First-principles data

With HSE06, we obtain for ordered Sn0.75Si0.25C [P-43m] (P-42m ordering) a calculated band gap Eg of 2.46 eV. With PBE, we obtain for AlGaInSb3 [P3m1] a lattice parameter a of 4.503 Å, a c-axis length of 11.02 Å, a mass per unit volume of 4.952 g cm⁻³, a mean nearest-neighbour (NN) spacing of 2.720 Å, a d_min(Al–first shell) of 2.701 Å and a first-shell Al bond distance (max.) of 2.734 Å. With MACE-MPA-0+D3(BJ) (machine-learned potential), we obtain for Ge2N4SnZn [Cm] an enthalpy of formation of -0.02 eV/atom. With SevenNet-l3i5+D3(BJ) (machine-learned potential), we obtain for Ag3LiO2 [Ibam] (-1% isotropic strain within the (001) plane) an energy relative to the unstrained structure of 1.126 meV atom⁻¹ and a half-trace of the in-plane stress tensor (compression negative) of -1.313 GPa. With PBEsol, we obtain for CoMn2O3 [P-3m1] a mass per unit volume of 6.209 g cm⁻³, a mean nearest-neighbour (NN) spacing of 2.118 Å, a lattice parameter a of 3.102 Å, a c-axis length of 6.960 Å and an average distance from the Co site to its 6 nearest neighbors of 2.106 Å. With r2SCAN, we obtain for CoNi3Pt2Si6 [P4mm] (+1% isotropic strain within the (001) plane) a DOS within ~0.4 eV of EF of 0.252 states/eV per atom. Calculations on CaP2Pd2 [I4/mmm] (+3% isotropic strain within the (001) plane) with PBEsol yield a lattice parameter a of 4.239 Å, a c-axis length of 9.354 Å, a mass per unit volume of 6.221 g cm⁻³, a mean nearest-neighbour (NN) spacing of 2.489 Å, a d_min(P–first shell) of 2.188 Å and a first-shell P bond distance (max.) of 2.458 Å. When unstrained CaP2Pd2 (ThCr2Si2 type, I4/mmm) is measured, a = 4.145 Å (X-ray powder diffraction). With optB88-vdW, we obtain for Cd4PbSe5 [I4/mmm] (under 3 GPa) (remark: doubtful) a DOS within ~0.2 eV of EF of 0.108 states/eV per atom. Calculations on HfNb2CN2 [Imm2] (+1.2% uniaxial strain along [010]) with PBE yield a DOS within ~0.2 eV of EF of 0.322 states/eV per atom. Calculations on Sr2PbNbO6 [P4/mmm] with r2SCAN yield a DOS within ~0.2 eV of EF of 0.084 states/eV per atom. Calculations on HfO2 [P4_2/nmc] with PET-OMAD-S (machine-learned potential) yield a G_VRH of 72.82 GPa, a VRH-averaged elastic modulus E of 192.8 GPa, a C11 of 371.7 GPa, a C12 of 216.5 GPa, a C13 of 57.31 GPa and a C33 of 293.1 GPa. As measured, HfO2 (P21/c) has a shear modulus of 109.2 GPa (powder, sonic resonance at room temperature). As measured, HfO2 (monoclinic, P21/c) has a Young's modulus of 246 GPa (ceramic, 298 K). Calculations on HfO4Te [Cmmm] with RPBE (remark: doubtful) yield a conduction-band effective mass of 0.45 m0.